| Formula | Symmetry | System | measured | Theory | Remark | Result |
|---|---|---|---|---|---|---|
| IrP2RhS2 | P2_1, no. 4 | - | - | r2SCAN-L | doubtful | conduction-band effective mass 1.56 m₀ |
| NiTeW | P3m1, no. 156 | - | - | rVV10 | - | theoretical density 11.35 g/cm^3; ⟨dNN⟩ 2.655 Å; lattice parameter a 3.201 Å; cell parameter along the c axis 6.101 Å; average distance from the W site to its 3 nearest neighbors 2.582 Å |
| Ba3Lu4O9 | R32, no. 155 | - | Ba3Lu4O9 (R3): volume = 16.24 Å³/atom (diffraction) | SevenNet-0 (machine-learned potential) | - | mean atomic volume 16.4 Å³/atom |
| ordered Ga0.75Al0.25P0.5Sb0.5 | P3m1, no. 156 | uniaxially strained by +2% along [11-20], zero transverse strain | - | r2SCAN | - | wavenumber of the lowest-lying optical phonon at the Brillouin zone centre (negative if imaginary) 43.39 cm⁻¹ |